First-principles data

Task: estimate the r2SCAN meta-GGA result for orthorhombic PaCoGe in Pnma.
Answer: magnetization M 0.00 μB/atom

Q: What does DFT (PBE) give for rhombohedral Hf2Cr3Fe in R-3m?
A: The ρ is 10.81 g/cm³, the energy above the convex hull of competing phases is 27 meV/atom, the cohesive energy (E_coh) is 5.15 eV/atom and the total DOS at the Fermi energy is 0.90 per eV per atom.

Task: estimate the r2SCAN meta-GGA result for orthorhombic La3Ni in Pnma.
Answer: volume per atom 30.5 Å^3/atom

Q: What does r2SCAN meta-GGA give for rhombohedral ZnNi3Fe2O8 in R-3m?
A: The ρ is 5.72 g/cm³, the energy above the convex hull of competing phases is 44 meV/atom, the cohesive energy (E_coh) is 4.78 eV/atom and the total DOS at the Fermi energy is 0.27 per eV per atom.

Task: estimate the r2SCAN meta-GGA result for Ni9Ga7 in I4/mmm.
Answer: magnetization M 0.00 μB/atom

Task: estimate the HSE06 hybrid DFT result for trigonal Mg2ThBr6 in P3m1.
Answer: calculated direct band gap 1.44 eV

Q: What does a learned potential, on a structure that the potential relaxed and DFT didn't give for monoclinic Cs2LiCuF5 in C2/c?
A: The MLIP-relaxed volume (no DFT relaxation) is 18.55 Å^3/atom, the ΔEf with both energy and relaxation from an ML potential instead of DFT is -2.562 eV/atom and the ML-potential decomposition energy (negative if stable, structure relaxed by the potential and not by DFT) is 135 meV/atom.

Q: What does r²SCAN+rVV10 give for monoclinic Mn3Cl8 in C2/m?
A: The calculated VBM–CBM gap is 0.13 eV.

Q: What does r2SCAN meta-GGA give for PbO in Cmcm?
A: The volume per atom is 24.8 Å^3/atom.
When PbO (P4/nmm) is measured, the volume is 19.83 Å³/atom (295 K, diffraction).

Q: What does r²SCAN+rVV10 give for tetragonal Bi2AcO4Cl in P4/mmm?
A: The magnetization M is 0.00 μB/atom.

Task: estimate the r2SCAN meta-GGA result for hexagonal GdMgPt in P-62m.
Answer: ρ 9.65 g/cm³, cohesive energy (E_coh) 4.77 eV/atom and total DOS at the Fermi energy 0.61 per eV per atom

Task: estimate the r2SCAN meta-GGA result for TiSiAs in I4/mmm.
Answer: ρ 5.28 g/cm³, energy above the convex hull of competing phases 124 meV/atom, cohesive energy (E_coh) 4.66 eV/atom and total DOS at the Fermi energy 0.28 per eV per atom

Q: What does DFT (PBE) give for tetragonal Cr3Re2 in I4/mmm?
A: The volume per atom is 13.0 Å^3/atom.

Q: What does HSE06 hybrid DFT give for hexagonal AcCl2F in P63/mmc?
A: The calculated VBM–CBM gap is 6.23 eV.

Task: estimate the r²SCAN+rVV10 result for NaBSe2 in I-4.
Answer: heat of formation -0.58 eV/atom

Task: estimate the HSE06 hybrid DFT result for monoclinic RuBi4Br2 in C2/m.
Answer: calculated direct band gap 1.01 eV

Task: estimate the DFT (PBE) result for orthorhombic Na3SbS4 (sodium tetrathioantimonate) in Cmc21.
Answer: ρ 2.75 g/cm³ and cohesive energy (E_coh) 3.05 eV/atom

Task: estimate the r²SCAN+D4 result for rhombohedral Li4BiSe2Br3 in R-3m.
Answer: magnetization M 0.00 μB/atom

Task: estimate the HSE06 hybrid DFT result for orthorhombic ZnGeTe2 in Pnma.
Answer: calculated direct band gap 1.91 eV

Q: What does r²SCANh give for rhombohedral Ni3TeO6 (trinickel tellurate) in R-3?
A: The calculated VBM–CBM gap is 3.26 eV.
Measurements on Ni3TeO6 (R3) find a band gap of 2.6 eV (single crystal, optical transmittance).

Task: estimate the r2SCAN meta-GGA result for cubic Ti2FeCu3Al2 in Pn-3m.
Answer: heat of formation -0.33 eV/atom

Q: What does DFT (PBE) give for Y2Hf5O13 in C2?
A: The heat of formation is -3.46 eV/atom.

Task: estimate the r2SCAN meta-GGA result for rhombohedral Co2(OH)3Cl (dicobalt chloride trihydroxide) in R-3m.
Answer: ρ 3.51 g/cm³, energy above the convex hull of competing phases -8 meV/atom and cohesive energy (E_coh) 4.03 eV/atom

Task: estimate the r2SCAN meta-GGA result for triclinic NiV4S8 in P-1.
Answer: heat of formation -1.03 eV/atom